[PET-MAD, anharmonic (SCPH), on a structure that the potential relaxed and DFT didn't] NaLa12Sn2VO24 (space group R3), temperature: 300: lowest static frequency in the superlattice at 300 K by SCPH in a learned potential = 35 cm⁻¹, static frequency of the softest mode that doubles the cell at 300 K by SCPH in a learned potential = 35 cm⁻¹, static frequency of the lowest optical mode at Γ, if it's polar, at 300 K by SCPH in a learned potential = 49 cm⁻¹, anharmonicity σ, with zero-point motion, at 300 K by SCPH in a learned potential = 0.28, vibrational free energy at 300 K by SCPH in a learned potential = 9.9 meV per atom, temperature from which it is stable by SCPH in a learned potential = 0.0 K
[hybrid DFT (HSE06)] TaAsO4 (space group Pna21): calculated least direct gap = 4.42 eV, calculated band gap with spin-orbit coupling = 4.41 eV, density = 6.63 g/cm³, energy above competing phases = 51 meV/atom
[DFT (r2SCAN)] Ti2FeCo3GaGe (space group P3m1), (0001) surface: surface energy = 1.8 J/m2
[r2SCAN+rVV10, against HSE06's band edges] Li3PoF (space group No. 221), interstitial H: defect's donor level, below the conduction-band bottom = 2.34 eV, defect's acceptor level, above the valence-band top = 0.81 eV, defect's deepest level, from the nearer band edge = 0.81 eV, formation energy of interstitial H⁺ at the valence-band top = 1.35 eV
[DFT (r2SCAN)] WMoOsB (space group No. 36): shear modulus = 153 GPa, Young's modulus = 400 GPa
[DFT (r2SCAN)] La3WO6(BO3) (space group P63): density = 6.60 g/cm³, energy above competing phases = -17 meV/atom, cohesive energy = 7.00 eV/atom
[DD-RSH-CAM with spin-orbit coupling] enargite-type copper thiophosphate: calculated band gap = 2.6 eV
[the study of adsorption in HSE06 (starting from r2SCAN+rVV10's structures)] CsRb2VSe3S (space group Pnma), (010) surface, slab: large: adsorption energy of H by HSE06 = 0.20 eV
[DFT (r2SCAN)] Ba3PO2N2H (space group No. 15): shear modulus = 34 GPa, Young's modulus = 88 GPa
[DFT (r2SCAN)] Ti3Au4C2 (space group No. 164): density = 12.23 g/cm³, energy above competing phases = 0 meV/atom, cohesive energy = 5.38 eV/atom, states at Fermi level = 0.32 per eV per atom
[r2SCAN+rVV10] L12 MgPt3, (110) surface: surface energy = 2.2 J/m2
[r2SCAN+rVV10] Sr3LaSbTe3 (space group No. 123), neutral Te vacancy, at the Te-rich extreme: formation energy = 3.9 eV
[DFT (r2SCAN)] Sc6Cu23 (space group No. 225): density = 7.18 g/cm³, energy above competing phases = 27 meV/atom, cohesive energy = 4.10 eV/atom, states at Fermi level = 0.60 per eV per atom
[DFT (r2SCAN)] YbPtInGa (space group No. 62): formation energy = -0.8 eV/atom
[DFT (r2SCAN)] Ti4Al2ON (space group No. 164): formation energy = -1.4 eV/atom
[DFT (LDA)] Ta3V2BeSi3 (space group No. 193), copper dissolved at low concentration: heat of solution of Cu = 1.17 eV, heat of solution of Cu at saturation = 1.28 eV, change of volume by one atom of Cu = -0.2 Å³, excess of the heat at saturation over that from the element = 0.11 eV
[DFT (r2SCAN)] Li17Zr9N17 (space group R3m), neutral N vacancy, N-rich: formation energy = 3.7 eV
[r2SCAN+rVV10] MgCdZn3Se5 (space group No. 160): net magnetic moment = 0.0 μB/atom
[PET-MAD, in a cluster expansion on structures that the potential relaxed and DFT didn't] La3RuPt2In3 (space group No. 189), pair: Pt Ru (remark: not scaled to DFT): ordering energy by a learned potential's cluster expansion, scaled to DFT = 22 meV per atom
[hybrid DFT (HSE06)] Li10PbHg5Sn4Te20 (space group No. 23): calculated band gap = 1.0 eV
[DFT (r2SCAN)] Gd4Y12O23 (space group No. 1): bulk modulus = 140 GPa
[hybrid DFT (HSE06)] K3Y2(AsO4)3 (space group No. 230): net magnetic moment = 0.0 μB/atom
[DFT (PBEsol)] Al4GeP3 (space group No. 115): formation energy = -0.4 eV/atom
[DFT (r2SCAN)] pyrochlore neodymium zirconate: shear modulus = 94 GPa, Young's modulus = 240 GPa; vs experiment: shear modulus 86 GPa (powder), Young's modulus 219 GPa (powder)